formula, symmetry, system, method, remark, result, experiment
rhombohedral Ca₂Rh₃Zn, "R3̄m, #166", -, PET-OMat-S (machine-learned potential), -, elastic constant C44 32.28 GPa; Poisson's ratio (Hill average) 0.324; longitudinal speed of sound in a polycrystal 4.753 km/s; transverse speed of sound in a polycrystal 2.428 km/s; elastic Debye temperature 308.0 K, -
NiSe2, P-3m1, -1.2% biaxial strain in the (0001) plane, rVV10, -, volume 18.8 Å³/atom, unstrained NiSe2 (Pa-3): volume 17.67 Å³/atom (diffraction)
tetragonal Hf₂Pb, "I4/mmm, #139", -, DFT-LDA, -, density of states within about 0.2 eV of the Fermi level 0.485 states/eV per atom; mean Fermi velocity 3.527 10⁵ m/s, -
rhombohedral BaPdZn₂, "R3̄m, #166", "+3.6% biaxial strain in (0001), no Poisson relaxation", DFT (r2SCAN), -, "density of states within about 0.2 eV of the Fermi level 0.529 states/eV per atom; mean Fermi velocity 5.483 10⁵ m/s; energy relative to the unstrained cell 29.13 meV/atom; mean in-plane stress, positive in tension 4.961 GPa", -
TaNbInC, P-6m2, -, DFT (PBEsol), -, lowest optical phonon at the zone centre (negative if imaginary) 60.11 cm⁻¹; resistivity from phonons at 300 K (in the basal plane) 16.47 μΩ cm; resistivity from phonons at 300 K (along c) 35.49 μΩ cm; electron-phonon coupling constant λ 0.328; electrons' mean free path at 300 K 7.661 nm, -
Pt2Mo-type VNi₂, "Immm, #71", -, HISS, -, density of states within about 0.2 eV of the Fermi level 0.538 states/eV per atom; mean Fermi velocity 5.525 10⁵ m/s, -
trigonal ReFePt, "P3m1, #156", -, DFT (PBEsol), not the ground state, bulk modulus 247 GPa, -
tetragonal Sr₄ZnIn, "P4/mmm, #123", -, DFT (PBEsol), -, density of states within about 0.2 eV of the Fermi level 0.786 states/eV per atom; shear modulus (Hill average) 14.30 GPa; Young's modulus (Hill average) 34.62 GPa; elastic constant C11 42.17 GPa; elastic constant C12 7.07 GPa; elastic constant C13 13.02 GPa, -
cubic Ba₂ErTaO₆, "Fm3̄m, #225", -, hybrid DFT (HSE06), -, magnetic moment 0.30 μB/atom, -
rhombohedral Sc₃InS₆, "R3, #146", -, DFT (r2SCAN), -, lattice constant a 6.495 Å; lattice constant c 17.63 Å; density 3.420 g/cm³; mean distance to the nearest neighbour 2.556 Å, -
monoclinic Cs₂HfCl₂I₄, "C2/m, #12", -, r2SCAN+D3(BJ), -, static dielectric constant 8.1, -
CrB-type YGe, "Cmcm, #63", "+1.6% biaxial strain in (001), no Poisson relaxation", hybrid DFT (HSE06), without LO-TO splitting, highest zone-center phonon 202 cm-1, -